Crystal; Space group; System; experimental value; Theory; Remark; Result
LiCu47Sn16; Cm; -; -; r2SCAN; -; total magnetic moment per atom 0.00 μB/atom
sillenite Bi12GeO20; -; -; band gap 3.25 eV (optical); an optimally tuned hybrid with spin-orbit coupling; -; calculated band-gap energy 3.54 eV
Hf4N; C2/m; -; -; r2SCAN; -; total magnetic moment per atom 0.00 μB/atom
HfTaB2; Amm2; -; -; r2SCAN; -; enthalpy of formation -0.84 eV/atom
Tl2ZnSnTe4; I-42m; (310) slab; -; r2SCAN+rVV10; -; surface energy σ 0.39 J m-2
LN-type zinc tin trioxide; -; Mn_Zn; -; r2SCAN, against HSE06's band edges; -; "donor level below the CBM 0.46 eV; depth of the deepest CTL from the closest band edge 0.89 eV"
TaW; Cmmm; -; -; r2SCAN; -; "modulus of elasticity in shear 77 GPa; Young's modulus 209 GPa"
Gd8Al7SbO24; P-1; -; -; r2SCAN; the magnetic order is undecided; "maximum magnetic moment on an individual atom 6.86 Bohr magnetons; volume magnetization μ_0M 0.00 T; energetic preference for ferromagnetism over the lowest-lying alternative ordering -2 meV per magnetic atom"
Lu2Sn2O7 (lutetium stannate); Fd-3m; element: O; -; GIPAW in r2SCAN-L, on the structure from r2SCAN; -; "site-averaged isotropic shift δ_iso of ¹⁷O 190 ppm; greatest oxygen-17 NMR shielding span 25 ppm"
Sc2IrGa8; P4/mmm; (102) slab; -; r2SCAN; -; surface energy σ 1.16 J m-2
Sc5Pt2Sb; I4/mcm; -; -; PBEsol; -; average volume per atom 20.5 A^3/atom
Li2Sr2Nb3O10; I4/mmm; -; -; r2SCAN+rVV10; -; average volume per atom 12.1 A^3/atom
Nd2SiP; Cmcm; (111) slab; -; the study of adsorption in HSE06 (starting from r2SCAN's structures); -; "E_ad of O using HSE06 -1.64 eV; E_ad of S using HSE06 -2.24 eV; HSE06 adsorption energy difference ΔE_O* − ΔE_S* 0.603 eV"
Ba2PbB6O12; R-3; -; -; r2SCAN; -; enthalpy of formation -2.68 eV/atom
RbBiGeS4; P21/c; -; volume 27.41 Å³/atom (153 K, diffraction); r2SCAN; -; average volume per atom 28.3 A^3/atom
Rh2Ga; Pnma; -; -; r2SCAN; -; "ρ_calc 11.10 g/cm³; ΔE vs. competing phases -2 meV per atom; cohesion energy 5.06 eV/atom; density of states at the Fermi level 0.59 per eV per atom"